DFT results

formula & space group & case & experiment & theory & remark & result \\
\hline
MgAs$_{4}$O$_{8}$ & P$\bar{1}$ & - & - & r2SCAN+D3(BJ) & doubtful: it relaxed to a cell whose proportions differ from the given one's by over 8% & mean electron effective mass 1.04 electron masses \\
Ni$_{3}$Co$_{4}$Ga & P4/mmm & - & - & BEEF-vdW & - & net magnetic moment 0.96 μB per atom \\
Ni$_{5}$Si & P$\bar{6}$2m & uniaxial [11$\bar{2}$0] strain of +2.25% & - & DFT (PBEsol) & - & density of states within about 0.2 eV of the Fermi level 1.258 states/eV per atom; energy relative to the unstrained cell 3.589 meV/atom; uniaxial stress, positive in tension 4.967 GPa \\
Mg2SiO4 & P-3m1 & -0.75% uniaxial strain along [1-100] & unstrained Mg2SiO4 (forsterite, Pnma): band gap = 7.8 eV & HSE12s & - & computed band gap 7.09 eV \\
In$_{5}$Sb$_{3}$S$_{3}$ & Pmm2 & fixed In$_{5}$As$_{3}$S$_{3}$ cell & - & DFT (PBEsol) & - & computed band gap 0.00 eV \\
ScRhGaAl$_{4}$ & P4/mmm & - & - & r2SCAN meta-GGA & - & computed band gap 0.00 eV \\
Fe$_{5}$InAl$_{4}$ & P4/mmm & - & - & DFT (PBEsol) & - & volume 12.4 Å³ per atom \\
In$_{5}$AlP$_{5}$Sb & Pmm2 & - & - & SOGGA & - & volume 25.5 Å³ per atom \\
Mg2InN & R-3m & - & - & r2SCAN meta-GGA & - & formation energy -0.57 eV per atom \\
brannerite-type ZnV$_{2}$O$_{6}$ & C2/m & uniaxial [001] strain of +1% & - & r2SCAN meta-GGA & - & hole mass (harmonic mean over directions) 1.277 m_e; energy relative to the unstrained cell 0.182 meV/atom; uniaxial stress, positive in tension 0.839 GPa \\
C6H12Te2 & P-1 & - & - & rVV10 & - & mean electron effective mass 2.42 electron masses \\
YTaN2O & P3221 & - & - & r2SCAN meta-GGA & - & mean electron effective mass 0.84 electron masses \\
InTaO4 & Cmcm & -1.6% biaxial strain in the (001) plane & unstrained InTaO4 (P2/c): volume = 11.98 Å³/atom (diffraction) & HSE06 hybrid DFT & - & volume 14.7 Å³ per atom \\
Ag$_{2}$SnPbTe$_{4}$ & Fmm2 & - & - & vdW-DF2 & - & computed band gap 0.00 eV \\
Ge & P4$_{3}$2$_{1}$2 & under biaxial strain of +3% in the (100) plane & unstrained Ge (Fd-3m): refractive index = 4.0034 (at 9720 nm, 300 K) & HSE06 hybrid DFT & - & reflectance at 589 nm 55.46 %; refractive index at 589 nm 5.769; extinction coefficient at 589 nm 2.447; refractive index at 193 nm 1.001; extinction coefficient at 193 nm 2.584 \\
Nb$_{7}$Pt & R$\bar{3}$m & - & - & vdW-DF2 & - & density of states within about 0.4 eV of the Fermi level 0.860 states/eV per atom \\
LaY$_{3}$Si$_{4}$ & Cm & 39% unlike-species pairs, Cm ordering & - & PET-OMAD-S (machine-learned potential) & - & volume 22.0 Å³ per atom \\
GeCl$_{3}$F$_{3}$Si & C2/m & - & - & HSE06+D3 & - & lattice constant a 13.22 Å; lattice constant b 9.614 Å; lattice constant c 6.331 Å; density 2.185 g/cm³; mean distance to the nearest neighbour 1.863 Å; β of the conventional cell 93.90 ° \\
Ba$_{2}$Mn$_{2}$O$_{5}$ & P4/mmm & - & - & SCAN & not the ground state & density of states within about 0.2 eV of the Fermi level 0.210 states/eV per atom; spin polarisation near the Fermi level 92.35 %; largest spin moment on one atom 3.668 μB \\
Ba4Cu4TeSSe4 & P-1 & - & - & DFT-LDA & doubtful: it includes the strain energy of another functional's geometry & formation energy -1.10 eV per atom \\
CaCdMo$_{2}$O$_{8}$ & I$\bar{4}$ & - & - & SCAN & - & mean electron effective mass 1.24 electron masses \\
Rh$_{4}$CuAl$_{5}$ & P4/mmm & - & - & DFT (PBEsol) & - & formation energy -0.91 eV per atom \\
Mn6CN2 & P-31m & - & - & DFT (PBEsol) & without LO-TO splitting & highest zone-center phonon frequency 664 cm⁻¹ \\
TaCr$_{4}$Al$_{3}$ & P4/mmm & - & - & WC & - & density of states within about 0.2 eV of the Fermi level 0.605 states/eV per atom; spin polarisation near the Fermi level -15.80 %; largest spin moment on one atom 2.514 μB \\